{"compound": "SnSTe", "space_group": "P3m1, #156", "system": "freestanding sheet, 3 layers", "method": "DFT (LDA)", "remark": "doubtful", "work function Φ [eV]": 5.07}
{"compound": "ZrTi3Si8", "space_group": "Amm2", "method": "optB88-vdW", "near-Fermi-level density of states (DOS, window half-width ≈ 0.4 eV) [states/eV per atom]": 0.294}
{"compound": "Zr3RhCu2", "space_group": "Cmmm, #65", "system": "(100) facet, 6.8 Å film", "method": "DFT-PBEsol", "work function Φ [eV]": 3.90}
{"compound": "cadmium monoxide", "system": "thin film exposing the (001) face, about 7 Å thick, with Mn for the outermost Cd", "method": "DFT-PBE", "near-Fermi-level density of states (DOS, window half-width ≈ 0.2 eV) [states/eV per atom]": 0.068, "DOS spin polarization near EF [%]": 97.71, "maximum local spin moment [μB]": 4.893}
{"compound": "SrLa2O4", "space_group": "Cmcm, #63", "method": "HSE06@PBE", "calculated band gap Eg [eV]": 4.39}
{"compound": "GdNiSi", "space_group": "P4/nmm", "system": "(100) surface, 10.1 Å film", "method": "DFT-PBEsol", "calculated band gap Eg [eV]": 0.00}
{"compound": "SnGeN2", "space_group": "Ima2", "system": "(010) surface, 11.5 Å film", "method": "HSE06+D3(BJ)", "IP [eV]": 4.79}
{"compound": "molybdenum mononitride", "space_group": "P63/mmc, #194", "system": "neutral molybdenum-site vacancy (site 1 of 2), 32-atom cell, Mo-rich", "method": "DFT-PBE", "E_form [eV]": 1.02}
{"compound": "PbSnSSe", "space_group": "R3m, #160", "system": "(11-20) facet, 4.2 Å film", "method": "rev-vdW-DF2", "remark": "doubtful: it includes the strain energy of another functional's geometry", "surface energy σ [J/m^2]": 0.32}
{"compound": "chalcopyrite AgGaS2", "space_group": "I-42d", "system": "(110) surface, 4.1 Å film", "method": "SCAN", "remark": "doubtful: it includes the strain energy of another functional's geometry", "surface energy σ [J/m^2]": 0.40}
{"compound": "Hg3SeTe2", "space_group": "P3m1", "system": "I substituting for Se, 1 in 4", "method": "DFT (LDA)", "length of lattice vector a [angstrom]": 4.534, "c [angstrom]": 11.06, "mean distance between the dopant and its 4 nearest neighbours [angstrom]": 3.057, "per-atom volume change ΔV/V0 [%]": 3.305}
{"compound": "ScInN2", "space_group": "P3m1, #156", "system": "neutral nitrogen self-interstitial, 36-atom cell, from the pure elements", "method": "DFT-PBEsol", "E_form [eV]": 2.23}
{"compound": "Ca3BN3", "space_group": "P4/mmm", "system": "(110) surface, 12.6 Å film", "method": "DFT (LDA)", "remark": "doubtful: it includes the strain energy of another functional's geometry", "surface energy σ [J/m^2]": 0.79}
{"compound": "rock-salt lead monoselenide", "space_group": "Fm-3m, #225", "method": "DFT-PBE", "vL (polycrystal) [km s⁻¹]": 3.218, "polycrystalline shear wave velocity [km s⁻¹]": 1.833, "θD from elastic constants [K]": 194.9, "experiment": "longitudinal speed of sound = 3200 m/s (300 K, ultrasonic pulse-echo), transverse speed of sound = 1750 m/s (300 K, ultrasonic pulse-echo), Debye temperature = 138 K (cubic, single crystal)"}
{"compound": "gallium monoarsenide", "system": "thin film exposing the (10-10) face, about 10 Å thick, with Sb for the outermost As", "method": "HSE06@PBE", "calculated direct band gap [eV]": 0.951}
{"compound": "InAl2As3", "space_group": "P3m1, #156", "system": "neutral aluminum-site vacancy (site 2 of 2), 24-atom cell, from the pure elements", "method": "MACE-MPA-0+D3(BJ) (machine-learned potential)", "E_form [eV]": 2.48}
{"compound": "AlAs", "system": "(001) film, about 8 Å thick, with In for the outermost Al", "method": "WC", "near-Fermi-level density of states (DOS, window half-width ≈ 0.2 eV) [states/eV per atom]": 0.407}
{"compound": "palladium", "system": "(111) facet, 8.9 Å film", "method": "DFT-PBEsol", "calculated band gap Eg [eV]": 0.00, "experiment": "bulk Pd (Fm-3m): band gap = 0 eV (a metal, no gap)"}
{"compound": "ScAl", "space_group": "R-3m, #166", "system": "neutral scandium-on-aluminum antisite, under +4.5% of biaxial strain in the (111) plane, 32-atom cell", "method": "DFT-r2SCAN", "near-Fermi-level density of states (DOS, window half-width ≈ 0.4 eV) [states/eV per atom]": 0.631}
{"compound": "cubic Laves phase LuFe2", "method": "RPBE", "near-Fermi-level density of states (DOS, window half-width ≈ 0.4 eV) [states/eV per atom]": 0.897, "DOS spin polarization near EF [%]": -8.33, "maximum local spin moment [μB]": 1.893, "experiment": "ordered moment = 1.7 μB (for Fe, by neutron diffraction)"}
{"compound": "TaNb5AsP5", "space_group": "Cm", "system": "neutral As-on-Nb antisite (site 5 of 5), 36-atom cell, from the pure elements", "method": "DFT-PBE", "remark": "doubtful: it includes the strain energy of another functional's geometry", "E_form [eV]": 4.50}
{"compound": "Hf4Ni4PbSi3", "space_group": "P-43m", "system": "neutral Hf vacancy (site 1 of 2), 24-atom cell, from the pure elements", "method": "SevenNet-0 (machine-learned potential)", "E_form [eV]": 3.24}
{"compound": "In2Ga3AlAs5P", "space_group": "P1, #1", "method": "DFT (LDA)", "direction-averaged hole mass mh (harmonic mean) [m0]": 0.095, "mixing enthalpy with respect to C2 In2Ga3AlAs6 and C2 In2Ga3AlP6 [meV per atom]": 2.567}
{"compound": "B2 MgAu", "method": "PET-MAD-S 1.6 (machine-learned potential)", "V/N [Å³ per atom]": 17.6, "experiment": "volume = 17.31 Å³/atom (diffraction)"}